Computed values

According to revPBE, Mg2PdZn (P4/mmm) has a theoretical band gap of 0.00 eV.
At the HSE03 level, RuHfBa2O6 (P4/mmm) (ε_biax = -1.6% in the (001) plane) (remark: not the ground state) shows a theoretical band gap of 0.00 eV.
At the HSE06@PBE level, SnGe2O6 (C2) (same cell size and shape as SnSi2O6) shows a theoretical band gap of 4.34 eV.
At the RPBE level, SnGe3Se4 (Cm) shows a theoretical band gap of 0.34 eV.
At the PBE+D3 level, BiSb3SeTe5 (R3m) (+3% uniaxial strain along [1-100], other dimensions held) (remark: doubtful: the gap is so narrow that the bands may be crossed or inverted) shows a theoretical band gap of 0.08 eV.
According to HSE06 hybrid DFT, ScGe2SbTe5 (P3m1) (-1% biaxial strain in the (0001) plane) has a theoretical band gap of 0.66 eV.
At the GGA-PBEsol level, In4Al2Sb2PN3 (Pm) shows a theoretical band gap of 0.00 eV.
At the DFT-LDA level, CrLiS2 (C2/m) (ε_biax = +1.6% in the (001) plane) shows a theoretical band gap of 0.66 eV.
At the GFN1-xTB (tight binding) level, MoWS4 (P-6m2) (P = 0.5 GPa) shows a theoretical band gap of 0.97 eV. In experiments on MoWS4 (alloy, P63/mmc) at ambient pressure, the band gap is 1.4 eV (photoluminescence at ambient conditions).
At the B3LYP level, Al3NP2 (P3m1) (+3% biaxial strain in the (0001) plane) shows a theoretical band gap of 1.58 eV.
According to LAK, Hf6CN3 (Pm) (ε_biax = +0.75% in the (100) plane) has a theoretical band gap of 0.00 eV.
According to HSE06 hybrid DFT, FeSe (P63/mmc) (on the lattice of MnSe) has a theoretical band gap of 0.00 eV.
At the DFT-LDA level, Os2TiMgC4 (P4mm) shows a theoretical band gap of 0.00 eV.
According to GGA-PBE, ZrCs2F4Br2 (P4/mmm) (-1% uniaxial deformation along [001]) has a theoretical band gap of 0.00 eV.
At the PW91 level, Ta2Al3 (P4/m) shows a theoretical band gap of 0.00 eV.
At the GGA-PBE level, Mo2ReS6 (Cm) shows a theoretical band gap of 0.00 eV.
At the GW (G0W0@PBE) level, lonsdaleite (C) (P63/mmc) shows a theoretical band gap of 4.47 eV. Measurements on C (diamond, Fd-3m) find a band gap of 5.5 eV (300 K).
According to revTPSS, CaH2O2 (P-3m1) has a theoretical band gap of 4.54 eV.
At the GGA-PBE level, MnCrBa2O6 (P-3m1) shows a theoretical band gap of 0.00 eV.
According to GLLB-SC, orthorhombic tridymite (SiO2) (C2221) has a theoretical band gap of 9.96 eV. Experimentally, SiO2 (P3221) has an optical gap of 9.65 eV (low-loss EELS onset).
According to optB88-vdW, NbMoS4 (P-6m2) (+1.5% uniaxial strain along [11-20]) has a theoretical band gap of 0.00 eV.
According to DFT-LDA, MgPbLi2P2O8 (P-3) (+0.8% uniaxial deformation along [11-20]) has a theoretical band gap of 4.62 eV.
According to HSE06@PBE, PbBr2 (Pnma) ([100] axis strained by +2%, remaining dimensions unchanged) has a theoretical band gap of 3.32 eV.
At the GGA-PBEsol level, Ta2O5 (Cmmm) shows a theoretical band gap of 2.07 eV. In the lab, Ta2O5 (phase not stated) shows a band gap of 4.2 eV (300 K).